crystal  symmetry  system  experiment  functional  result
Rb2KCu3AsP  R3m  -  -  HSE06  calculated band gap 2.09 eV
barium strontium magnesium silicide (BaSrMg2Si2)  P4mm  -  -  MN15-L  density of states within about 0.4 eV of the Fermi energy 0.137 states/eV per atom
A15 Mo3Ga  Pm-3n  -  a = 4.939 Å (40 K, diffraction)  r2SCAN  D_calc 9.854 g/cm3; mean nearest-neighbour distance 2.543 Å; a-axis length 4.939 Å; mean separation ⟨d⟩ between gallium and its 12 closest neighbors 2.761 Å
intermetallic LiMgIr4Sn4  Pmm2  periodic 1/1 multilayer  -  PBEsol  volume per atom 18.3 Å³/atom
lithium tantalum niobium oxide (Li2TaNbO4)  P-6m2  periodic 1/1 multilayer  -  PBEsol  volume per atom 9.4 Å³/atom
intermetallic Mn3Fe3Co2  P21/m  periodic 2/2 multilayer  -  PET-OMat-S (machine-learned potential)  B_0 169 GPa
BaSrCaMgCd2Sb2As2  Cm  periodic 1/1 multilayer  -  r2SCAN  volume per atom 28.9 Å³/atom
Gd2SbO2  I4/mmm  -  -  PBEsol  net magnetization 2.79 μB/atom
ordered Al0.5Ga0.5Te  P4/nmm  periodic 4/4 multilayer  -  HSE06  density of states within about 0.4 eV of the Fermi energy 0.385 states/eV per atom
Ni2AlSiGe2  P1  -  -  r2SCAN  a-axis length 5.599 Å; cell parameter along the b axis 5.600 Å; c-axis lattice parameter 5.984 Å; D_calc 6.360 g/cm3; mean nearest-neighbour distance 2.411 Å; mean separation ⟨d⟩ between aluminum and its 10 closest neighbors 2.636 Å
indium telluride (In2Te)  C2/m  -  -  WC  density of states within about 0.4 eV of the Fermi energy 0.423 states/eV per atom
Zn2In2As2SeS  Pm  periodic 2/2 multilayer  -  GW (G₀W₀@HSE06)  calculated band gap 1.13 eV